Calculated properties

[r²SCAN] Tc2GaC (P63/mmc): bulk modulus = 195 GPa
[GGA-PBE] ZrRuGa (P-62m): bulk modulus = 156 GPa
[r²SCAN] B32 LiGa: bulk modulus = 51 GPa
[r2SCAN+rVV10] hexagonal Na3Bi (P63/mmc): bulk modulus = 20 GPa
[r²SCAN] UWO6 (R-3): bulk modulus = 34 GPa
[r²SCAN] LaNi2B6 (Immm): bulk modulus = 213 GPa
[r²SCAN] cadmium sulphate (CdSO4) (I-42m): bulk modulus = 93 GPa
[r2SCAN+rVV10] Ge2SiO6 (Pmc21): bulk modulus = 84 GPa
[r2SCAN+rVV10] PbHgTe2 (Pnma): bulk modulus = 23 GPa
[r²SCAN] Ti6Hg2B (P-3m1): bulk modulus = 118 GPa
[GGA-PBE] TaPt3 (Pm-3m): bulk modulus = 260 GPa
[r²SCAN] ThZrC2 (I41/amd), without spin polarization: bulk modulus = 170 GPa
[r²SCAN] V2BeB2 (P4/mbm): bulk modulus = 245 GPa
[r²SCAN] V6PdSi (Pm-3): bulk modulus = 205 GPa
[r²SCAN] ScRuP (P-62m): bulk modulus = 186 GPa
[r²SCAN] ScPtIn (P-62m): bulk modulus = 120 GPa
[r²SCAN] SrHgPb (P3m1): bulk modulus = 33 GPa
[r²SCAN] K3BAs2 (Immm): bulk modulus = 18 GPa
[r²SCAN] LiLuS2 (C2): bulk modulus = 60 GPa
[r2SCAN+rVV10] BaZnBi2 (I4/mmm): bulk modulus = 39 GPa
[GGA-PBE] fluorite calcium fluoride: bulk modulus = 78 GPa; vs expt.: bulk modulus 86 GPa (from single-crystal elastic constants)
[r2SCAN+U] Fr2CdNiF6 (P63/mmc): bulk modulus = 61 GPa
[r²SCAN] TiMoB3 (Cmcm): bulk modulus = 291 GPa
[r2SCAN+rVV10] KYO2 (R-3m): bulk modulus = 92 GPa
[r²SCAN] spinel magnesium cobaltite: bulk modulus = 215 GPa
[r2SCAN+rVV10] KV(BO3)2 (R-3): bulk modulus = 69 GPa
[r²SCAN] SrRhSi3 (I4mm): bulk modulus = 105 GPa
[r²SCAN] Ta3Cr3BeP2 (P-62m): bulk modulus = 229 GPa
[GGA-PBE] magnesium bismuthide (Mg3Bi2) (R32): bulk modulus = 26 GPa; vs expt.: Mg3Bi2 (trigonal CaAl2Si2-type, P-3m1): bulk modulus 37 GPa (300 K, equation of state fit to powder XRD)
[r²SCAN] Li4BeZnGe2 (P-6m2): bulk modulus = 49 GPa
[r²SCAN] Co2PtO5 (C2/c): bulk modulus = 227 GPa
[r²SCAN] Na3Ca2Ru2Si2 (I4/mmm): bulk modulus = 27 GPa